First-principles data

WS$_3$ (P4/nmm, No. 129); PBE; ΔE$_f$ -0.11 eV/atom
Si$_3$C$_2$Ge (P3m1, No. 156); PET-MAD-S 1.6 (machine-learned potential) (remark: doubtful: it includes the strain energy of another functional's geometry); ΔE$_f$ 0.16 eV/atom
NbCo$_2$Al (P4/mmm, No. 123); SevenNet-l3i5 (machine-learned potential); ΔE$_f$ -0.34 eV/atom
Fe4CoPd (Pm); PBEsol; ΔE$_f$ 0.06 eV/atom
InAlO3 (I4/mcm); SevenNet-0+D3(BJ) (machine-learned potential); ΔE$_f$ -2.22 eV/atom
Hg2SSe (P3m1); PBEsol+SOC (remark: doubtful: it includes the strain energy of another functional's geometry); ΔE$_f$ -0.17 eV/atom
Pb$_2$GeSn (P-6m2, No. 187); PBEsol; ΔE$_f$ 0.25 eV/atom
Sr$_2$LaTaO$_6$ (Pmm2, No. 25); r2SCAN (remark: doubtful: it includes the strain energy of another functional's geometry); ΔE$_f$ -3.24 eV/atom
CuCl2 (P4/mmm); MACE-MPA-0 (machine-learned potential) (remark: doubtful: it includes the strain energy of another functional's geometry); ΔE$_f$ -0.46 eV/atom [measured: CuCl2 (C2/m): formation enthalpy -52.3 kcal/mol (298 K)]
WSiC2 (P3m1); r2SCAN (remark: doubtful: it includes the strain energy of another functional's geometry); ΔE$_f$ 0.19 eV/atom
Li$_2$TaNbO$_6$ (R3, No. 146); PBE; ΔE$_f$ -2.63 eV/atom
Fe$_3$Co$_2$Pd (P4/mmm, No. 123); PET-OMat-S (machine-learned potential); ΔE$_f$ -0.03 eV/atom
Ta$_2$NbSi$_6$ (C222, No. 21); optB88-vdW (remark: doubtful: it includes the strain energy of another functional's geometry); ΔE$_f$ -0.38 eV/atom
HfSiC$_2$ (P3m1, No. 156); PBEsol; ΔE$_f$ -0.08 eV/atom
CrB-type CaSi (Cmcm); PBEsol; ΔE$_f$ -0.58 eV/atom [measured: formation enthalpy -99.21 kJ/mol (powder, 298 K, Knudsen effusion mass spectrometry and microbalance)]
Co2GeO4 (Fd-3m); r2SCAN; ΔE$_f$ -1.46 eV/atom
MnPS$_3$ (C2/m, No. 12); LDA (remark: not the ground state; doubtful: it includes the strain energy of another functional's geometry); ΔE$_f$ -0.38 eV/atom
Sr$_2$ZrSnO$_6$ (Pmm2, No. 25); vdW-DF-C09 (remark: doubtful: it includes the strain energy of another functional's geometry); ΔE$_f$ -3.04 eV/atom
o-HfO$_2$ (Pca2$_1$, No. 29); SevenNet-l3i5+D3(BJ) (machine-learned potential); ΔE$_f$ -3.61 eV/atom [measured: HfO2 (phase not stated): formation enthalpy -1147.7 kJ/mol]
PdNi$_6$AuIn$_4$ (Pmm2, No. 25); PBEsol (remark: doubtful: it includes the strain energy of another functional's geometry); ΔE$_f$ -0.05 eV/atom
Sn$_3$C$_2$Ge (Pm, No. 6); PBEsol (remark: doubtful: it includes the strain energy of another functional's geometry); ΔE$_f$ 0.72 eV/atom
Sr$_2$ZrGeO$_6$ (Fm-3m, No. 225); r2SCAN; ΔE$_f$ -3.10 eV/atom
PdPb$_2$Zn (Pmm2, No. 25); MACE-MPA-0 (machine-learned potential); ΔE$_f$ -0.05 eV/atom
Hf$_2$ZrC$_3$ (P2/m, No. 10); revTPSS (remark: doubtful: it includes the strain energy of another functional's geometry); ΔE$_f$ -1.10 eV/atom
berlinite AlPO$_4$; PBE; ΔE$_f$ -2.62 eV/atom [measured: formation enthalpy -1692 kJ/mol (berlinite, 298 K)]
TiVGeSi$_3$ (C2, No. 5); revTPSS (remark: doubtful: it includes the strain energy of another functional's geometry); ΔE$_f$ -0.59 eV/atom
Hf$_2$TiSe$_6$ (P-3m1, No. 164); rev-vdW-DF2; ΔE$_f$ -1.27 eV/atom
CdSnO3 (Pnma); LDA; ΔE$_f$ -1.58 eV/atom
Ta3Te4 (P63/m); PBEsol; ΔE$_f$ -0.30 eV/atom
CeLaCo$_2$Si$_2$ (P4mm, No. 99); PBEsol; ΔE$_f$ -0.69 eV/atom
BaTiIr$_6$Si$_4$ (P6/mmm, No. 191); r2SCAN (remark: doubtful: it includes the strain energy of another functional's geometry); ΔE$_f$ -0.54 eV/atom
AlNbO$_4$ (P2$_1$, No. 4); PBEsol; ΔE$_f$ -2.81 eV/atom